HSE06@PBE predicts that the (11-20) face of rhombohedral Ge2STe (R3m, no. 160) (10.0 Å film) has an ionization potential (IP) of 4.91 eV. rVV10 gives a sheet of α-GeSe (Pnma) (4 layers) an ionization potential (IP) of 4.81 eV. As measured, GeSe (orthorhombic layered, Pnma) has an ionisation energy of 5.48 eV (XPS). GGA-PBE predicts that the (1 0 0) face of orthorhombic LiAgS (Cmcm, no. 63) (9.0 Å film) has an ionization potential (IP) of 5.10 eV. r2SCAN+D3(BJ) gives a sheet of Sb4Se3Te3 (C2/m) (2 layers) an ionization potential (IP) of 5.06 eV. GGA-PBEsol predicts that the (1 1 0) face of cubic AgLiTe (F-43m, no. 216) (4.6 Å film) has an ionization potential (IP) of 4.38 eV. HSE03 predicts that the (0 1 0) face of monoclinic yttrium hafnate (C2/m, no. 12) (9.4 Å film) has an ionization potential (IP) of 6.62 eV. rev-vdW-DF2 predicts that a two-dimensional crystal of orthorhombic MgSnO2 (Aem2, no. 39) (2 layers) has an ionization potential (IP) of 5.10 eV. GGA-PBEsol predicts that the (0 1 0) face of monoclinic ZnSiPAs (Cc, no. 9) (11.6 Å film) has an ionization potential (IP) of 5.31 eV. PBE+D3(BJ) predicts that a two-dimensional crystal of 3R-gallium selenide (2 layers) has an ionization potential (IP) of 5.49 eV. Experiment gives GaSe (P-6m2) an ionisation energy of 5.4 eV (ultraviolet photoemission in ultrahigh vacuum). r²SCAN gives a two-dimensional crystal of monoclinic Mo2S3Se (Pm, no. 6) (1 layer) (remark: doubtful) an ionization potential (IP) of 5.77 eV. LDA gives a (100) film of GeTe (about 12 Å thick, with Pb for the outermost Ge) an ionization potential (IP) of 4.18 eV. GGA-PBE gives the (11-20) surface of SnGeSSe (R3m) (6.0 Å film) an ionization potential (IP) of 4.82 eV.